Formula, Space group, Case, Functional, Volume [Å³ per atom], measured
MnCoNi6, P4/mmm, ε_biax = +0.8% in the (001) plane, MEAM (force field), 11.2, -
Cu2Co3Ni3, R-3m, external pressure of 20 GPa, PBE, 10.3, -
In2GaAsSb2, P3m1, +2% axial strain in the [1-100] direction, PBEsol, 30.8, -
GaAlNSb, P3m1, -, PET-OMat-S (machine-learned potential), 18.5, -
PbSi5N8, R-3m, ε_biax = +1.5% in the (0001) plane, PBE, 9.9, -
Cs2LiSbCl6, P4/mmm, -, LDA, 27.5, -
2H-cuprous aluminate, P63/mmc, ε_biax = -1.2% in the (0001) plane, rigid-ion Morse (force field), 9.6, unstrained CuAlO2 (P63/mmc): volume = 9.99 Å³/atom (diffraction)
anatase TiO2, I41/amd, -, PBEsol, 11.3, volume = 11.36 Å³/atom (diffraction)
Au3InSn4, P-3m1, ε_biax = -0.75% in the (11-20) plane, LDA, 23.5, -
Ag5FBr4, I4/mmm, -, PBEsol, 22.6, -
Dy3Fe2Si3, Cmcm, -, PBE, 18.2, -
MoFe2Al, I4/mmm, ε_biax = +0.75% in the (001) plane, PBEsol, 12.3, -
PbSn, Pm-3m, -, LDA, 27.8, -
Cu2ZnGeTe4, I-42m, ε_biax = +1% in the (001) plane, r²SCAN, 27.4, -
ordered Mg0.5Zn0.5Se, R3m, -, PBEsol, 24.2, -
Ga8N5P3, P3m1, +3% biaxial strain in the (0001) plane, PBE, 15.5, -
Heusler TiCo2Sn, Fm-3m, -, PBEsol, 13.5, volume = 13.96 Å³/atom (diffraction)
BeMg3O4, I-42m, -, PET-OMat-S (machine-learned potential), 10.8, -
scheelite-type yttrium orthovanadate, -, -, PET-OMAD-S (machine-learned potential), 11.6, YVO4 (I41/amd): volume = 13.28 Å³/atom (diffraction)
alpha′-Ag3In, Pm-3m, -, PBEsol, 17.7, volume = 17.79 Å³/atom (diffraction)
ordered Hf0.5Zr0.5O2, P-4m2, -1.6% axial strain in the [110] direction, PET-OMat-S+D3(BJ) (machine-learned potential), 11.1, -
ordered Ta5Ge1.5Si1.5, Fmm2, +3% axial strain in the [001] direction, PBE, 16.7, -
ordered Hf0.5Zr0.25Ti0.25O2, P-42m, ε_biax = -1.2% in the (001) plane, MACE-MPA-0 (machine-learned potential), 10.9, -
Pt2Mo-type VNi2, Immm, -3% uniaxial strain along [010], MACE-MPA-0 (machine-learned potential), 11.5, unstrained VNi2 (Immm): volume = 11.57 Å³/atom (diffraction)